Crystal, Symmetry, Theory, Remark, E_form [eV atom⁻¹], lab value
Co8W2MoTa, P3m1, LAK, doubtful: it includes the strain energy of another functional's geometry, 0.39, -
SnGeSe2, Imma, DFT-PBEsol, -, -0.33, -
MoVSnS6, P3m1, DFT (LDA), doubtful: it includes the strain energy of another functional's geometry, -0.67, -
NiFe3, P2/m, RPA@PBEsol, doubtful: it includes the strain energy of another functional's geometry, -0.03, -
CdZnO4, P21/c, BLYP, -, -0.73, -
GaAg2Ba, R-3m, optB86b-vdW, -, -0.26, -
Al5Mo, R-3c, r2SCAN-L, doubtful: it includes the strain energy of another functional's geometry, -0.26, -
Al2CoRu2Nb, Pmma, r2SCAN+rVV10, -, -0.54, -
NiPt2, C2/m, DFT-r2SCAN, -, -0.09, -
Zn6NbZr, Amm2, PET-MAD-S 1.6 (machine-learned potential), -, -0.26, -
CaCo2Ge2, I4/mmm, PET-OMat-S (machine-learned potential), -, -0.47, -
CoTi4Zr, P4/mmm, TM, doubtful: it includes the strain energy of another functional's geometry, -0.11, -
Ir2RuWO8, Cmm2, SCAN, doubtful: it includes the strain energy of another functional's geometry, -1.31, -
Ga3AlAsBi3, Pmm2, MACE-MPA-0 (machine-learned potential), -, -0.05, -
Fe2Ba2O5, P4/mmm, DFT-r2SCAN, not the ground state, -2.23, -
HfPtAu7, Imm2, DFT-r2SCAN, -, -0.22, -
Ga3B3As4P2, P3m1, SevenNet-l3i5 (machine-learned potential), -, -0.07, -
Ga2Ru4MnMg, P4/mmm, DFT (LDA), -, -0.13, -
Ti2Sr2P2OF2, I4/mmm, DFT-PBEsol, -, -2.46, -
CeCs2Cl6, P-3m1, DFT-HSE06, -, -2.22, CeCs2Cl6 (phase not stated): formation enthalpy = -1974.1 kJ/mol (298 K)
In3NSb2, Cm, DFT-HSE06, doubtful: it includes the strain energy of another functional's geometry, 0.26, -
Ga5CsS8, C2/m, DFT-PBEsol, -, -0.75, -
CrRbTeO6, P312, DFT (LDA), doubtful: it includes the strain energy of another functional's geometry, -1.68, -
TaNbS8, P422, AM05, -, -0.55, -
Al3Zr5, I4/mcm, SCAN, doubtful: it includes the strain energy of another functional's geometry, -0.41, formation enthalpy = -384 kJ/mol (Knudsen effusion)
Pd5Ir3, P4/mmm, DFT-PBEsol, -, 0.14, -
Mo3Ta2V2, C2/m, LAK, doubtful: it includes the strain energy of another functional's geometry, -0.09, -
Mn2TaB4, Immm, PET-OMat-S (machine-learned potential), -, -0.58, -
Al3In3P2As3Sb, Pmm2, MS2, doubtful: it includes the strain energy of another functional's geometry, -0.36, -
Ba2Cs2AsSb, P4mm, SCAN+rVV10, doubtful: it includes the strain energy of another functional's geometry, -0.90, -
RuLaGe2, P21/m, MS-B86bl, doubtful: it includes the strain energy of another functional's geometry, -0.75, -
Pb3GeO, Pm-3m, MACE-MPA-0 (machine-learned potential), -, -0.25, -